Simulation summary

Task: estimate the DFT (PBEsol) result for Al2Ga2P3Sb [Pm].
Answer: D_calc 3.816 g cm⁻³, ⟨dNN⟩ 2.389 Å, unit cell dimension a 6.887 Å, b-axis length 3.975 Å, c-axis length 13.18 Å and β angle of the conventional unit cell 100.0 °

Task: estimate the WC result for Br substituting for O in RuO2 [Pa-3] (1 in 16) (remark: doubtful: it includes the strain energy of another functional's geometry).
Answer: substitutional energy 4.72 eV

Task: estimate the r²SCAN+SOC result for Al substituting for Sn in La2Pt3Sn [P63/mmc] (site fraction 1/6) (remark: doubtful: it includes the strain energy of another functional's geometry).
Answer: substitutional energy -0.20 eV

Task: estimate the PET-MAD-S 1.6 (machine-learned potential) result for the (100) surface of SrAu2Al2 [P4/nmm] (6.7 Å film).
Answer: surface energy per unit area 0.96 J/m^2

Q: What does DFT (PBEsol) give for Zr substituting for Sn in Au5Sn [R32] (1 in 4)?
A: The electronic DOS in a window of about ±0.4 eV centered on the Fermi energy is 0.329 states/eV per atom.

Q: What does HSEsol give for W substituting for Nb (5-fold site) in gamma-N3Nb4 (site fraction 1/20)?
A: The electronic DOS in a window of about ±0.4 eV centered on the Fermi energy is 0.305 states/eV per atom.

Q: What does WC give for InSn2 [I4/mmm]?
A: The formation energy from the elements is 0.00 eV atom⁻¹.

Task: estimate the r2SCAN meta-GGA result for a (100) film of Ta4Mo (about 11 Å thick ({210} on the underlying cubic axes), with Zr for the outermost Ta).
Answer: electron work function 3.56 eV

Q: What does r2SCAN meta-GGA give for AgBi2LiO4Se2Zr [I-4m2]?
A: The D_calc is 7.918 g cm⁻³, the ⟨dNN⟩ is 2.415 Å, the average distance from Li to its 8 nearest neighbors is 2.671 Å and the average distance from Ag to its 8 nearest neighbors is 2.671 Å.

Task: estimate the r2SCAN meta-GGA result for a neutral Ta vacancy (site 2 of 2) in HfTa3C4 [Cmmm] (32-atom cell).
Answer: avg. 1NN radial relaxation around the defect (+ outward, − inward) 0.052 Å and largest host-atom relaxation distance 0.097 Å

Experimentally, ScVO4 (I41/amd) has an optical gap of 3.49 eV (77 K, lowest band of the luminescence excitation spectrum).
Q: What does DSH give for zircon-type ScVO4 [I41/amd]?
A: The calculated largest spacing between adjacent energy levels near the Fermi level is 5.434 eV and the calculated ε(lowest unoccupied) − ε(highest occupied) is 5.434 eV.

Q: What does DFT (PBEsol) give for Cr9MoW3 [R3m]?
A: The formation energy from the elements is 0.08 eV atom⁻¹.

Q: What does HSE06 hybrid DFT give for vanadium substituting for Ti in C5Hf2NbTi2 [R-3m] (site fraction 1/8) (remark: doubtful: it includes the strain energy of another functional's geometry)?
A: The substitutional energy is 1.33 eV.

Task: estimate the r2SCAN meta-GGA result for a (001)-oriented slab of InTi (thickness ≈ 10 Å, indexed as {10-10} in the underlying hexagonal cell, Cd substituted for the outermost In) (remark: doubtful).
Answer: electron work function 4.32 eV

Q: What does SCAN+rVV10 give for an InPSr(100) slab [Pnma] (3.7 Å thick film) (remark: doubtful: it includes the strain energy of another functional's geometry)?
A: The surface energy per unit area is 0.69 J/m^2.

Q: What does vdW-DF2 give for Pd13Te3 [Fd-3m]?
A: The electronic DOS in a window of about ±0.4 eV centered on the Fermi energy is 0.603 states/eV per atom.

Q: What does r2SCAN meta-GGA give for LuO8ScV3 [Cm]?
A: The volume is 11.3 Å³ per atom.

Task: estimate the r2SCAN meta-GGA result for a neutral As-on-In antisite defect in Al4As6GaIn [P3m1] (supercell size: 48 atoms).
Answer: calculated largest spacing between adjacent energy levels near the Fermi level 0.584 eV and calculated ε(lowest unoccupied) − ε(highest occupied) 0.584 eV

Q: What does r²SCAN+rVV10 give for a Ca2N2Sr(11-20) slab [P-3m1] (5.9 Å thick film)?
A: The E_vac − E_VBM is 2.94 eV.

Q: What does optPBE-vdW give for an AsMnO8Y2(100) slab [I-4m2] (10.6 Å thick film)?
A: The EA is 5.16 eV.

Q: What does HSE06 hybrid DFT give for the (110) surface of TiIrCoSi [F-43m] (10.4 Å film) (remark: not the ground state)?
A: The calculated energy band gap is 0.00 eV.

Q: What does HSEsol give for an AlN4ScY2(010) slab [C2/m] (8.1 Å thick film)?
A: The calculated energy band gap is 1.59 eV.

Task: estimate the GAM result for the (001) surface of Na3LiWO5 [P-1] (14.1 Å film) (remark: doubtful: it includes the strain energy of another functional's geometry).
Answer: surface energy per unit area 0.47 J/m^2

Task: estimate the HSE06 hybrid DFT result for Zn substituting for Cu (next to 1 Cu and 11 Pd) in Cu3Pd8 [C2/m] (site fraction 1/9).
Answer: electronic DOS in a window of about ±0.4 eV centered on the Fermi energy 0.735 states/eV per atom